Calculated properties

- cubic perovskite BaGeO3 (Pm-3m, cubic), relaxed from Pm-3m: PBEsol atomic volume 12.0 Å3/atom
- Sc2MgTl (Fm-3m, cubic): PET-OMat-S (machine-learned potential) frequency of the lowest Γ-point optical mode (negative values denote imaginary frequencies) 124.8 cm⁻¹
- CsO3Cl (P21/m, monoclinic): PBEsol total (electronic + ionic) dielectric constant 5.0
- ordered NbS0.5Se1.5 (P-6m2, hexagonal), +1.5% isotropic strain within the (0001) plane: GFN1-xTB (tight binding) atomic volume 17.6 Å3/atom
- Al6PAs3Sb2 (P3m1, trigonal), +0.8% isotropic strain within the (10-10) plane: PBE c lattice constant 20.60 Å, crystal density 3.595 g/cm³, average nearest-neighbor distance 2.507 Å, d_min(Al–first shell) 2.407 Å, maximum first-shell Al–neighbour separation r_max 2.707 Å, lattice strain perpendicular to the (10-10) planes -0.482 %
- Pt5HgP (P4/mmm, tetragonal), +2.4% isotropic strain within the (001) plane: PBE lattice strain perpendicular to the (001) planes -2.526 %
- InAl3O6 (Cm), +2.4% biaxial strain in the (010) plane: PBEsol atomic volume 11.0 Å3/atom
- TaGe (Fm-3m, cubic), keeping the HfGe lattice: optB86b-vdW incompressibility 101 GPa
- L1₀-ordered AgAu, under uniaxial strain of -1% in the [100] direction: PBEsol atomic volume 16.9 Å3/atom
- Sr2InTaO6 (Fm-3m): PBE calculated lowest direct band-gap energy E_dir 4.268 eV; vs measured: Sr2InTaO6 (P21/c): band gap = 3.84 eV (powder, diffuse reflectance)
- Lu2IrCoC2 (Pmmm): PBEsol (remark: doubtful) formation energy -0.46 eV atom⁻¹
- 2H-SiC (P63mc, hexagonal), starting prototype: wurtzite: PET-OMat-S (machine-learned potential) relative energy vs. the R3m polymorph 5.25 meV/atom
- ordered WS1.5Se0.5, nanosheet, uniaxial strain εxx = -1.5%, x ∥ shortest lattice vector: LDA harmonic average of the effective mass of holes over crystal directions 0.438 m₀, E_strain 3.298 meV/atom, σ2D (uniaxial, tensile positive) -2.363 N/m
- cinnabar CdTe, keeping the HgTe lattice: PET-MAD-S 1.6+D3(BJ) (machine-learned potential) (remark: doubtful) incompressibility 40 GPa; vs measured: CdTe (zincblende, F-43m): bulk modulus = 42 GPa (powder, high-pressure XRD)
- VTe2, nanosheet: LDA magnetic moment 0.24 μ_B/atom
- YScAl2O6 (P-3m1, trigonal), keeping the YLuAl2O6 lattice: MACE-MPA-0 (machine-learned potential) (remark: without LO-TO splitting) highest optical phonon frequency at Γ 789 cm⁻¹
- MgTiO3 (P4mm, tetragonal): LDA formation energy -3.11 eV atom⁻¹; vs measured: MgTiO3 (R-3): formation enthalpy = -1570 kJ/mol (298 K, Kubaschewski's thermochemical tables)
- PtPd2NiSi4 (P4mm, tetragonal), -1.2% isotropic strain within the (001) plane: PBEsol E_strain 3.742 meV/atom, ⟨σ∥⟩ (tension positive) -3.690 GPa
- orthorhombic CoP: PET-OMat-S (machine-learned potential) atomic volume 11.5 Å3/atom; vs measured: volume = 11.66 Å³/atom (diffraction)
- KLaHf2O6 (Pmm2, orthorhombic): LDA calculated lowest direct band-gap energy E_dir 3.633 eV
- HfNb2MoN4 (Cm): PBE atomic volume 10.8 Å3/atom
- Sb2V2P3Cl3 (Pmm2), at 1.5 GPa: PBEsol calculated band-gap energy 0.00 eV
- PbSi2N4 (I-42d, tetragonal): PBEsol calculated lowest direct band-gap energy E_dir 1.001 eV
- fcc La (Fm-3m, cubic): PBEsol stiffness matrix element C44 24.27 GPa; vs measured: C44 = 18 GPa (fcc)
- ordered Hf0.25Zr0.25Ti0.5Si (Pm, monoclinic): MACE-MPA-0 (machine-learned potential) frequency of the lowest Γ-point optical mode (negative values denote imaginary frequencies) 118.2 cm⁻¹
- YGa4AlN6 (Cm, monoclinic): r²SCAN (remark: without LO-TO splitting) highest optical phonon frequency at Γ 752 cm⁻¹
- GeSSe (P3m1): optB88-vdW atomic volume 22.1 Å3/atom
- WMoAl10 (P312), -0.5% uniaxial strain along [1-100]: EAM (force field) E_strain 0.093 meV/atom, uniaxial stress σ (positive in tension) -0.377 GPa
- K2AgAlCl6 (Fm-3m, cubic), +0.8% isotropic strain within the (001) plane: HSE06 calculated band-gap energy 3.63 eV
- ZrTiPdSi3 (Amm2, orthorhombic): PBEsol atomic volume 15.6 Å3/atom
- Mn3Co3Pt2 (P4mm, tetragonal), +2% isotropic strain within the (001) plane: PBE (remark: not the ground state; doubtful) E_strain 3.963 meV/atom
- wurtz-stannite Li2CdSnS4: HSE06@PBE calculated band-gap energy 3.00 eV; vs measured: band gap = 3.26 eV (powder, diffuse reflectance)